When undoped AlSb (F-43m) is measured, the band gap is 1.6 eV. Calculations on Pb substituting for Al in aluminum antimonide (substitution level 1/27) with GGA-PBEsol yield a calculated widest gap near the Fermi level of 0.240 eV and a calculated gap between filled and empty levels of 0.000 eV.
In the lab, Ge0.6Si0.4 (alloy, amorphous) shows an optical gap of 1.53 eV (film, hydrogenated (about 10 at.% H), E04 gap (absorption 10^4 cm-1), photothermal deflection spectroscopy). With PBE0-1/3, we obtain for ordered Ge0.6Si0.4 in Imm2, orthorhombic a calculated widest gap near the Fermi level of 1.931 eV and a calculated gap between filled and empty levels of 1.931 eV.
With r²SCAN, we obtain for a neutral V-on-Te antisite in Cu3VS2Te2 in Cmm2 (32-atom cell) a calculated widest gap near the Fermi level of 0.545 eV and a calculated gap between filled and empty levels of 0.545 eV.
With HSE06, we obtain for a neutral S vacancy (site 2 of 2) in Pb4S3Se in R-3m (32-atom cell) a calculated widest gap near the Fermi level of 0.256 eV, a calculated gap between filled and empty levels of 0.256 eV, a net spin moment of the cell of 0.000 μB and a largest spin moment on one atom of 0.000 μB.
Calculations on Ga substituting for Zn (next to 4 Te) in ordered ZnSe0.25Te0.75 in Pmm2, orthorhombic (substitution level 1/16) with HSE06 yield a calculated widest gap near the Fermi level of 1.731 eV and a calculated gap between filled and empty levels of 0.000 eV.
Calculations on Sb2Se2Te in R-3m, rhombohedral with DD-r2SCANH yield a calculated widest gap near the Fermi level of 0.774 eV and a calculated gap between filled and empty levels of 0.774 eV.
With DSH, we obtain for AlAgSe2O8 in C2/m, monoclinic a calculated widest gap near the Fermi level of 6.182 eV and a calculated gap between filled and empty levels of 6.182 eV.
With OFR2, we obtain for As substituting for O (3-fold site) in YSeO3F in P21/m, monoclinic (16.7% As doping) a calculated widest gap near the Fermi level of 2.004 eV and a calculated gap between filled and empty levels of 0.000 eV.